2H-SiC [P63mc], at 10 GPa / DFT-PBEsol / C33 601.2 GPa / C44 153.0 GPa / Poisson's ratio (Voigt–Reuss–Hill average) 0.206 / aggregate compressional wave velocity V_P 12.39 km s⁻¹ / transverse elastic wave velocity in the polycrystal 7.538 km s⁻¹ / θ_D from elastic constants 1154 K; vs experiment: SiC (phase not stated) at ambient pressure: Poisson's ratio 0.19 (bulk value), longitudinal speed of sound 12000 m/s (ceramic, sintered), transverse speed of sound 7700 m/s (ceramic, hot-pressed), Debye temperature 1200 K (298 K)
calcium fluosilicate [No. 225] / DFT-PBEsol / E_form -3.53 eV per atom; vs experiment: CaSiF6 (tetragonal): formation enthalpy -2824 kJ/mol (298.15 K)
cubic Laves phase ZrMo2, -1.2% biaxial strain in the (001) plane / PET-OMat-S (machine-learned potential) / cell volume per atom 18.2 A^3/atom; vs experiment: unstrained ZrMo2 (Fd-3m): volume 18.20 Å³/atom (diffraction)
ruthenium diphosphide [No. 71] / vdW-DF / cell volume per atom 16.0 A^3/atom; vs experiment: RuP2 (Pnnm): volume 14.42 Å³/atom (diffraction)
V2MoB6 [No. 166] / DFT-PBEsol / density of states within about 0.4 eV of the Fermi energy 0.437 states/eV per atom / Hill-averaged shear modulus G_H 219.9 GPa / VRH-averaged elastic modulus E 532.9 GPa / max. Γ phonon freq. (computed cell) 931.4 cm^-1 / Poisson's ratio (Voigt–Reuss–Hill average) 0.212 / aggregate compressional wave velocity V_P 9.976 km s⁻¹
ThCr2Si2-type Co2ScSi2 / DFT-PBEsol / C33 300.3 GPa / C44 101.1 GPa / Poisson's ratio (Voigt–Reuss–Hill average) 0.263 / aggregate compressional wave velocity V_P 7.397 km s⁻¹ / transverse elastic wave velocity in the polycrystal 4.196 km s⁻¹ / θ_D from elastic constants 586.9 K
zinc-blende ZnS, +0.5% uniaxial strain along [111] / DFT-PBE / calculated energy gap 2.20 eV; vs experiment: unstrained ZnS (zincblende, F-43m): band gap 3.68 eV (300 K)
MgHgS2 [No. 115] / revPBE / directional harmonic mean hole mass ⟨1/m_h*⟩⁻¹ 0.393 m0